Simulation summary

In₃GaTe₂Se₂ (space group P3m1), neutral Gaᵢ, 32-atom supercell, elemental reference states by r2SCAN+D3(BJ) => formation enthalpy 1.47 eV
rutile-type RuO₂, N_{O}, sublattice concentration 1/16 by GGA-PBE => density of electronic states g(E) within roughly 0.4 eV on either side of the Fermi level 0.633 states/eV per atom
Si₂CSn (space group I-42d) by GGA-PBEsol => mean atomic volume 16.7 Å3/atom
TaP (space group I41md), (110) surface, 3.5 Å film by GGA-PBEsol => average nearest-neighbor distance 2.450 Å, geometric slab thickness excluding atomic radii 2.804 Å, shortest interatomic distance 2.430 Å
LiBO2 (space group P21/c), (010) surface, 6.6 Å film by AM05 (remark: doubtful: it includes the strain energy of another functional's geometry) => surface energy σ 0.66 J/m2
W4Ge3Si5 (space group Cm), neutral Ge vacancy (site 1 of 3), 36-atom cell, from the pure elements by PET-OMAD-S (machine-learned potential) => formation enthalpy 1.46 eV
Sn4SiGe3O16 (space group Imm2) by HSE => calculated band gap 2.76 eV
Pb₂ScTaO₆ (space group Amm2), Al_{Pb}, sublattice concentration 1/6 by GGA-PBE => M_tot per cell 1 Bohr magnetons, maximum site-projected spin moment 0.200 Bohr magnetons
Bi2O2Se (space group I4/mmm), (101) surface, 7.5 Å film by SevenNet-0+D3(BJ) (machine-learned potential) => surface energy σ 0.68 J/m2
Ho3ScN4 (space group Pm-3m), neutral N vacancy (next to 6 Ho), 32-atom cell by r²SCAN (remark: not the ground state; doubtful: the cells may be in different spin or electronic states, so their differences needn't come from the stated change) => M_tot per cell 47.39 Bohr magnetons, maximum site-projected spin moment 3.920 Bohr magnetons
Rh, Pt_{Rh}, sublattice concentration 1/27 by GGA-PBEsol => substitution energy E_sub -0.07 eV
IrPtPd₂Si₄ (space group Pm) by PET-MAD-S 1.6 (machine-learned potential) => bulk modulus K 163 GPa
wurtzite SiC by PET-OMAD-S (machine-learned potential) => ΔE_f -0.27 eV per atom; vs measured: SiC (phase not stated): formation enthalpy = -65.3 kJ/mol (298 K)
alpha-SnS (space group Pnma), sheet, 5 layers by HSE06@PBE (remark: doubtful) => calculated band gap 1.34 eV; vs measured: SnS (Pnma): optical gap = 1.81 eV (film, 2 layers, 0.8 nm, optical absorbance)
ZrN (space group P6₃/mmc), neutral Hᵢ, 36-atom supercell by r²SCAN => maximum host-atom displacement 0.050 Å
MgHfB₄ (space group Pmmm), Cd_{Mg}, sublattice concentration 1/4 by PET-OMat-S (machine-learned potential) => substitution energy E_sub 2.45 eV